Calculated properties

Task: estimate the PET-MAD-S 1.6 (machine-learned potential) result for chalcopyrite AgAlSe2 [I-42d] (remark: without LO-TO splitting).
Answer: top zone-centre optical mode 354 cm^-1

Q: What does PBE+D3(BJ) give for an isolated sheet of GaTe (+0.75% biaxial strain in its plane)?
A: The theoretical direct gap Eg,dir is 1.748 eV.

Task: estimate the r²SCAN result for Ni5Pt [P-3m1] (remark: doubtful: it includes the strain energy of another functional's geometry).
Answer: ΔEf 0.04 eV/atom

Task: estimate the PET-OMat-S (machine-learned potential) result for FeSb2Sc3Y3 [Amm2].
Answer: lowest optical phonon frequency at Γ (imaginary shown as negative) 66.48 cm^-1

Task: estimate the PBEsol result for AuCu7In4 [P-3m1].
Answer: ΔEf 0.03 eV/atom

Task: estimate the MACE-MPA-0 (machine-learned potential) result for ZrTaCSi [R3m].
Answer: isotropic shear modulus μ (Hill approximation) 49.18 GPa, isotropic Young's modulus in the Voigt–Reuss–Hill (VRH) scheme 131.0 GPa, second-order elastic constant C11 261.6 GPa, second-order elastic constant C12 115.2 GPa, second-order elastic constant C13 101.8 GPa and second-order elastic constant C33 120.4 GPa

Q: What does r²SCAN give for La2O6PbSn [P4/mmm]?
A: The ΔEf is -2.07 eV/atom.

Q: What does MEAM (force field) give for FeMnNi2 [Pmmm] (remark: not the ground state)?
A: The isotropic shear modulus μ (Hill approximation) is 69.28 GPa and the isotropic Young's modulus in the Voigt–Reuss–Hill (VRH) scheme is 183.4 GPa.

Task: estimate the PW91 result for AsKO2 [Pbcm] (-2% biaxial strain in the (100) plane).
Answer: theoretical direct gap Eg,dir 3.671 eV

Q: What does PBEsol give for GePb4SeTe4 [R3m] (+1.6% biaxial strain in the (0001) plane, other dimensions held) (remark: doubtful)?
A: The effective mass of electrons is 0.85 m_e.

Task: estimate the MACE-MPA-0 (machine-learned potential) result for Al7Nb3Ru2 [Fmmm].
Answer: atomic volume 15.8 Å^3/atom

Q: What does PET-MAD-S 1.6 (machine-learned potential) give for Hf2Ti6CN3 [C2/m] (-1.5% uniaxial strain along [100])?
A: The atomic volume is 13.2 Å^3/atom.

Q: What does MACE-MPA-0+D3(BJ) (machine-learned potential) give for Al3N4Sc [Pm-3m]?
A: The atomic volume is 9.2 Å^3/atom.

Q: What does AM05 give for GePb [F-43m] (on the lattice of SnGe)?
A: The electronic DOS in a window of about ±0.2 eV centered on the Fermi energy is 0.127 states/eV per atom.

Q: What does PBE give for wurtzite BrLi?
A: The incompressibility is 19 GPa.
When BrLi (Fm-3m) is measured, the bulk modulus is 24.1 GPa (ultrasonic).

Q: What does PBEsol give for As4In6NP [Pmm2]?
A: The ΔEf is -0.10 eV/atom.

Task: estimate the r²SCAN result for GeO3Sn [Amm2].
Answer: atomic volume 13.3 Å^3/atom

Q: What does rigid-ion Morse (force field) give for O6SnTi2 [C2] (+1% biaxial strain in the (001) plane) (remark: doubtful: this method may have relaxed the cell to another structure than the given one)?
A: The energy relative to the unstrained structure is 0.804 meV/atom and the mean in-plane stress (negative in compression) is 0.622 GPa.

Task: estimate the PBEsol result for AsGa2P [P3m1] (+3% biaxial strain in the (0001) plane).
Answer: a-axis lattice constant 4.026 Å, unit cell dimension c 6.380 Å, D_calc 4.550 g/cm³, mean nearest-neighbour distance 2.410 Å, shortest As–neighbor distance in the first coordination shell 2.463 Å and maximum first-shell bond length around arsenic 2.465 Å

Q: What does PBEsol give for HLiO [R3m] (-4.5% uniaxial strain along [0001])?
A: The energy relative to the unstrained structure is 5.532 meV/atom and the σ (uniaxial, tension positive) is -4.713 GPa.

Task: estimate the PBE result for NbSb2Ta [C2].
Answer: atomic volume 21.4 Å^3/atom

Task: estimate the PBE result for an isolated sheet of Br4HgZn.
Answer: theoretical direct gap Eg,dir 2.194 eV

Q: What does B3PW91 give for GaN [P-6m2]?
A: The theoretical energy band gap is 2.80 eV.
In the lab, GaN (wurtzite, P63mc) shows a band gap of 3.4 eV (optical).

Q: What does PBE give for 3C-CSi?
A: The theoretical direct gap Eg,dir is 4.544 eV.
As measured, it has a smallest direct gap of 6.0 eV (3C, 298 K).